{"compound": "VIrSn", "space_group": "F-43m", "method": "DFT (r2SCAN)", "pressure derivative of the band gap [meV/GPa]": -1.2, "theoretical dE_g/d ln V [eV]": 0.21, "theoretical logarithmic volume derivative of the minimum direct bandgap [eV]": -1.18, "bulk modulus [GPa]": 180}
{"compound": "Au3AgSc", "space_group": "Cm, #8", "method": "DFT (r2SCAN)", "average Sc Bader charge [e]": 1.69, "average Ag Bader charge [e]": -0.03, "average Au Bader charge [e]": -0.56}
{"compound": "C8H10N2OS", "space_group": "P-1, #2", "method": "r2SCAN+rVV10", "EFG Vzz (O) [×10²¹ V/m²]": 16.9, "asymmetry parameter η of the O EFG tensor": 0.77, "magnitude of CQ(O) [MHz]": 10.5, "frequency of the uppermost O NQR line [MHz]": 2.88, "EFG Vzz (S) [×10²¹ V/m²]": 21.9, "asymmetry parameter η of the S EFG tensor": 0.32}
{"compound": "BiCaO3", "space_group": "R3, #146", "method": "GW (G0W0@r2SCAN)", "theoretical direct band gap [eV]": 3.73, "Z_VBM": 0.75, "quasiparticle residue at the bottom of the conduction band": 0.77, "theoretical band gap with SOC [eV]": 3.48, "theoretical lowest direct energy gap with spin–orbit effects [eV]": 3.69}
{"compound": "Rh2FeTa", "space_group": "P4/mmm, #123", "method": "DFT (r2SCAN)", "average Ta Bader charge [e]": 1.43, "average Fe Bader charge [e]": 0.30, "average Rh Bader charge [e]": -0.87}
{"compound": "IrRbCs2Cl6", "space_group": "Fm-3m, #225", "method": "r2SCAN+rVV10 shifted to the HSE06 gap", "absorption threshold for vertical transitions at α = 10 μm⁻¹ [eV]": 5.90, "coefficient of direct absorption for 589 nm light [per μm]": 0.00, "theoretical maximum power conversion efficiency of a 0.5 μm thick solar cell from direct absorption [%]": 0.0}
{"compound": "BiCrTiO6", "space_group": "P42nm", "method": "r2SCAN+U", "Pugh ratio (K/G)": 2.11, "longitudinal elastic wave velocity (vl) [km s⁻¹]": 7.01, "transverse speed of sound [km s⁻¹]": 3.78, "mean acoustic wave velocity [km s⁻¹]": 4.22, "Debye temperature (ΘD) [K]": 559, "minimum lattice thermal conductivity κ_min [W m⁻¹ K⁻¹]": 1.6}
{"compound": "Ag3Ca3SbP2", "space_group": "P-62m, #189", "method": "DFT (r2SCAN)", "shear modulus [GPa]": 41.3, "Young's modulus of elasticity [GPa]": 103, "lateral contraction ratio ν": 0.25, "crystal density [g/cm³]": 5.39, "bulk modulus [GPa]": 67.3, "universal elastic anisotropy index": 0.03}
{"compound": "C20H20Cl2N2O4", "space_group": "P-1", "method": "r2SCAN+rVV10 shifted to the HSE06 gap", "refractive index at 589 nm in a direction 32° from the b axis": 1.68, "principal index of refraction at λ = 589 nm with vibration direction 51° from c": 1.81, "principal index of refraction at λ = 589 nm with vibration direction 40° from c": 2.14}
{"compound": "SnPdSrSi2", "space_group": "I4mm, #107", "method": "DFT (r2SCAN)", "D(EF) with spin-orbit interaction [per eV per atom]": 0.34}
{"compound": "V2Ru5Ge", "space_group": "Pbam", "method": "DFT (r2SCAN)", "V 3d electron count per atom (filled states)": 3.7, "centre of gravity of the occupied V 3d states with respect to the Fermi energy [eV]": -2.54, "Ru 4d electron count per atom (filled states)": 7.3, "centre of gravity of the occupied Ru 4d states with respect to the Fermi energy [eV]": -2.94, "Ge 4s electron count per atom (filled states)": 1.3, "centre of gravity of the occupied Ge 4s states with respect to the Fermi energy [eV]": -10.12}
{"compound": "LiTl3Pu2S6", "space_group": "C2/m", "method": "r2SCAN+rVV10", "average QTAIM atomic volume of Li [Å^3]": 4.2, "average QTAIM atomic volume of Tl [Å^3]": 29.0, "average QTAIM atomic volume of Pu [Å^3]": 18.7, "average QTAIM atomic volume of S [Å^3]": 28.9}
{"compound": "CrTe2", "space_group": "P63mc, #186", "measured": "CrTe2 (P-3m1): saturation moment per atom = 0.7 μB (magnetisation)", "method": "r2SCAN+rVV10", "magnetization [T]": 0.38, "spin polarisation P(EF) [%]": 30}
{"compound": "SnGeTe2", "space_group": "R3m, #160", "method": "r2SCAN+rVV10 shifted to the HSE06 gap", "ordinary refractive index at 589 nm": 5.90, "refractive index along the c axis at 589 nm": 5.02}
{"compound": "Y6Bi5Sb", "space_group": "C2/m", "method": "r2SCAN+rVV10", "shortest Y–Sb distance [Å]": 3.11, "shortest Y–Bi distance [Å]": 3.14}
{"compound": "CuNi3", "space_group": "P-6m2, #187", "method": "DFT (r2SCAN)", "second-order elastic constant C11 [GPa]": 329, "second-order elastic constant C12 [GPa]": 157, "second-order elastic constant C13 [GPa]": 108, "second-order elastic constant C33 [GPa]": 352, "second-order elastic constant C44 [GPa]": 69.1}
{"compound": "Ba2CaB2O6", "space_group": "R-3m, #166", "method": "DFT (r2SCAN)", "hull distance [meV atom⁻¹]": 5, "E_coh [eV atom⁻¹]": 6.33, "crystal density [g/cm³]": 4.72}
{"compound": "BaSr2CaNi", "space_group": "P4/mmm", "method": "DFT (r2SCAN)", "formation energy from the elements [eV atom⁻¹]": 0.06}
{"compound": "RuMnVGe", "space_group": "F-43m, #216", "method": "DFT (r2SCAN)", "average QTAIM atomic volume of V [Å^3]": 9.2, "average QTAIM atomic volume of Mn [Å^3]": 11.4, "average QTAIM atomic volume of Ru [Å^3]": 16.2, "average QTAIM atomic volume of Ge [Å^3]": 13.2}
{"compound": "AcAlIO6", "space_group": "P312", "method": "DFT (r2SCAN)", "shortest Al–O distance [Å]": 1.92, "shortest I–O distance [Å]": 2.00, "shortest Ac–O distance [Å]": 2.55}
{"compound": "RhScAs", "space_group": "Pnma, #62", "method": "DFT (r2SCAN)", "average QTAIM atomic volume of Sc [Å^3]": 10.8, "average QTAIM atomic volume of Rh [Å^3]": 19.0, "average QTAIM atomic volume of As [Å^3]": 19.4}
{"compound": "MnHgPbCl6", "space_group": "P-31c, #163", "method": "r2SCAN+U+rVV10", "atomic volume [A^3/atom]": 26.5}
{"compound": "Ag2Mg9La", "space_group": "I41/amd, #141", "method": "DFT (r2SCAN)", "La 5d partial density of states at the Fermi level per eV per La atom": 1.55, "La 4f partial density of states at the Fermi level per eV per La atom": 0.094, "Ag 4d partial density of states at the Fermi level per eV per Ag atom": 0.025}
{"compound": "Mg2Rh5Ge", "space_group": "Pbam", "method": "DFT (r2SCAN)", "shortest Rh–Ge distance [Å]": 2.51, "shortest Mg–Rh distance [Å]": 2.59}
{"compound": "RhCa2NaO4", "space_group": "Cmmm, #65", "method": "DFT (r2SCAN)", "hull distance [meV atom⁻¹]": 28, "E_coh [eV atom⁻¹]": 5.01, "crystal density [g/cm³]": 4.58}
{"compound": "BiIn5", "space_group": "R32, #155", "method": "DFT (r2SCAN)", "ε1 at 633 nm": -41, "Im(ε) at 633 nm": 23}
{"compound": "Ni4ScSi2", "space_group": "P42/mnm, #136", "method": "DFT (r2SCAN)", "resistivity × MFP, worst axis [×10⁻¹⁶ Ω m²]": 14.7}
{"compound": "RhPb2NaO6", "space_group": "R3, #146", "method": "DFT (r2SCAN)", "interband part of Im ε(ω) at a photon energy of 0.5 eV": 10, "interband part of Im ε(ω) at a photon energy of 0.75 eV": 9.2, "interband part of Im ε(ω) at a photon energy of 1 eV": 8.7, "interband part of Im ε(ω) at a photon energy of 1.25 eV": 10, "interband part of Im ε(ω) at a photon energy of 1.5 eV": 6.7, "interband part of Im ε(ω) at a photon energy of 2 eV": 5.9}
{"compound": "Li2K2SeS", "space_group": "P4mm, #99", "method": "DFT (r2SCAN)", "atomic volume [A^3/atom]": 22.9}
{"compound": "Na4GaRh3S8", "space_group": "R-3m", "method": "hybrid DFT (HSE06)", "theoretical band gap with SOC [eV]": 2.13}
{"compound": "ZnMnSrP", "space_group": "P4/nmm, #129", "method": "r2SCAN+rVV10", "remark": "metallic, and in good metals electrons carry most of the heat", "Pugh ratio (K/G)": 2.67, "longitudinal elastic wave velocity (vl) [km s⁻¹]": 3.95, "transverse speed of sound [km s⁻¹]": 1.97, "mean acoustic wave velocity [km s⁻¹]": 2.21, "Debye temperature (ΘD) [K]": 236, "minimum lattice thermal conductivity κ_min [W m⁻¹ K⁻¹]": 0.56}
{"compound": "ScCuSe2", "space_group": "C2/m, #12", "method": "DFT (r2SCAN)", "hole mass along the b-axis [m_0]": 0.45, "m* of holes at 11° from the normal to (100) [m_0]": 0.54, "hole effective mass mh* at 11° from [001] [m_0]": 0.62}